DFT results

Q: What does HSE12s give for the (0 0 1) face of orthorhombic RbCu₂I₃ (space group Pnma, #62) (16.6 Å thick)?
A: The calculated smallest direct gap is 3.799 eV.

Task: estimate the PBEsol result for the (0 0 1) face of monoclinic CaV₂O₆ (calcium metavanadate) (space group C2/c, #15) (11.1 Å thick).
Answer: surface formation energy 0.56 J/m²

Task: estimate the r2SCAN result for the (1 0 0) face of orthorhombic Ni₂SnSb (space group Pmmn, #59) (11.9 Å thick).
Answer: WF 4.67 eV

Q: What does SevenNet-0 (machine-learned potential) give for CsRb2Mg12As9 (space group Cmmm)?
A: The average volume per atom is 26.9 Å³/atom.

Q: What does BEEF-vdW give for a neutral palladium interstitial in trigonal Pd₁₃Tl₉ (space group P-3m1, #164) (44-site supercell, μ_Tl at the Tl-rich limit) (remark: doubtful: it includes the strain energy of another functional's geometry)?
A: The E_f is 1.61 eV.

When Zr2Si (I4/mcm) is measured, the volume is 19.39 Å³/atom (diffraction).
Task: estimate the TM result for hexagonal Zr₂Si (dizirconium silicide) (space group P-62m, #189).
Answer: average volume per atom 19.5 Å³/atom

Q: What does OFR2 give for the (10-11) face of rhombohedral Pt₂Sn₅ (space group R-3m, #166) (11.7 Å thick) (remark: doubtful: it includes the strain energy of another functional's geometry)?
A: The surface formation energy is 0.60 J/m².

Task: estimate the r2SCAN result for K4Pd2H6BrCl (space group Imm2).
Answer: formation enthalpy -0.70 eV per atom

Q: What does r2SCAN+rVV10 give for orthorhombic CoPd₂Ni₅ (space group Immm, #71)?
A: The average DOS within approximately ±0.2 eV of the Fermi level is 0.955 states/eV per atom, the spin polarisation in the vicinity of the Fermi level is -68.87 % and the largest atomic spin magnetic moment is 2.055 μB.

Q: What does r2SCAN+rVV10 give for the (1 0 0) face of tetragonal CsAgBr₂ (space group P4/nmm, #129) (10.4 Å thick)?
A: The surface formation energy is 0.25 J/m².

Experiment gives BaF2 (fluorite, Fm-3m) a surface energy of 0.28 J/m² (controlled cleavage).
Task: estimate the r2SCAN result for the (1 1 0) face of frankdicksonite (barium difluoride) (6.5 Å thick).
Answer: surface formation energy 0.52 J/m²

Task: estimate the HISS result for hafnium-site scandium (site 3 of 3) in tetragonal Hf₅In (space group P4/mmm, #123) (on 1 of 20 sublattice sites).
Answer: average DOS within approximately ±0.4 eV of the Fermi level 0.643 states/eV per atom

Q: What does HSE06 give for aluminum-site tin (site 6 of 6) in rhombohedral GaAl₆P₂As₅ (space group R3m, #160) (on 1 of 18 sublattice sites) (remark: doubtful: the k-mesh, or the interpolation on it, may be too coarse)?
A: The calculated largest eigenvalue gap in the neighborhood of the Fermi level is 1.212 eV, the total spin moment m_s of the cell is 1 μB and the largest atomic spin magnetic moment is 0.154 μB.

When CsBF4 (Pnma) is measured, the formation enthalpy is -1887.8 kJ/mol (298 K).
Q: What does r2SCAN give for orthorhombic CsBF₄ (cesium fluoborate) (space group Pnma, #62)?
A: The formation enthalpy is -3.26 eV per atom.

Q: What does HISS give for neutral copper at an interstitial site in trigonal Pt₅SSe₄Te₅ (space group P3m1, #156) (45-atom host supercell)?
A: The average DOS within approximately ±0.4 eV of the Fermi level is 0.278 states/eV per atom.

Task: estimate the r2SCAN+rVV10 result for carbon-site boron (site 3 of 5) in trigonal Nb₂Si₃C₅ (space group P3m1, #156) (on 1 of 20 sublattice sites).
Answer: substitution energy E_sub 0.99 eV